Simulation summary

SnS2 (tin(IV) sulfide), nanosheet / GGA-PBE (remark: without LO-TO splitting) / highest-frequency Γ mode without LO–TO splitting 345 cm-1
CdMnTe2 (space group P3m1) / SevenNet-0 (machine-learned potential) (remark: not the ground state; without LO-TO splitting) / highest-frequency Γ mode without LO–TO splitting 165 cm-1
rutile TiO2 (space group P42/mnm), -0.75% biaxial strain in the (001) plane / GFN1-xTB (tight binding) (remark: without LO-TO splitting) / highest-frequency Γ mode without LO–TO splitting 684 cm-1 [measured: unstrained TiO2 (P42/mnm): highest zone-centre phonon = 828 cm⁻¹ (300 K, polarised Raman)]
Zn4SbB3O10 (space group Cm, #8) / MACE-MPA-0 (machine-learned potential) (remark: without LO-TO splitting) / highest-frequency Γ mode without LO–TO splitting 1325 cm-1
TiSi (titanium monosilicide) (space group Cmmm, #65), -2.4% uniaxial strain along [001] / GGA-PBE (remark: without LO-TO splitting) / highest-frequency Γ mode without LO–TO splitting 367 cm-1
GdAg3B (space group Pm-3m) / MACE-MPA-0 (machine-learned potential) (remark: without LO-TO splitting) / highest-frequency Γ mode without LO–TO splitting 426 cm-1
Zr2TiSiO8 (space group I-4m2, #119) / GGA-PBEsol (remark: without LO-TO splitting) / highest-frequency Γ mode without LO–TO splitting 948 cm-1
YSc2N3 (space group P-3m1, #164) / MACE-MPA-0 (machine-learned potential) (remark: without LO-TO splitting) / highest-frequency Γ mode without LO–TO splitting 626 cm-1
Pt2Si (space group I4/mmm), +1% biaxial strain in the (001) plane / GGA-PBE (remark: without LO-TO splitting) / highest-frequency Γ mode without LO–TO splitting 324 cm-1
Cd2SSe (space group R3m) / Stillinger-Weber (force field) (remark: without LO-TO splitting) / highest-frequency Γ mode without LO–TO splitting 363 cm-1
Ti2Nb2CN3 (space group Pmmm) / PET-OMAD-S (machine-learned potential) (remark: without LO-TO splitting) / highest-frequency Γ mode without LO–TO splitting 716 cm-1
LiMg (space group P-6m2, #187), -0.75% biaxial strain in the (10-10) plane / MEAM (force field) (remark: without LO-TO splitting) / highest-frequency Γ mode without LO–TO splitting 237 cm-1
Mo4PtNi3 (space group P4/mmm, #123) / PET-OMat-S (machine-learned potential) (remark: without LO-TO splitting) / highest-frequency Γ mode without LO–TO splitting 221 cm-1
rock-salt vanadium mononitride (space group Fm-3m, #225), on the lattice of VC / PET-OMAD-S (machine-learned potential) (remark: without LO-TO splitting) / highest-frequency Γ mode without LO–TO splitting 361 cm-1
NbAs (niobium arsenide) (space group I4_1md, #109), -2.4% biaxial strain in the (001) plane / GGA-PBE (remark: without LO-TO splitting) / highest-frequency Γ mode without LO–TO splitting 276 cm-1 [measured: NbAs (I41md): highest zone-centre phonon = 268 cm⁻¹ (at room temperature, by Raman spectroscopy, on a single crystal)]
Ga4Se3S (space group R3m, #160) / PET-OMat-S+D3(BJ) (machine-learned potential) (remark: without LO-TO splitting) / highest-frequency Γ mode without LO–TO splitting 320 cm-1 [measured: Ga4Se3S (alloy, P-6m2): highest zone-centre phonon = 324.9 cm⁻¹ (300 K, Raman scattering)]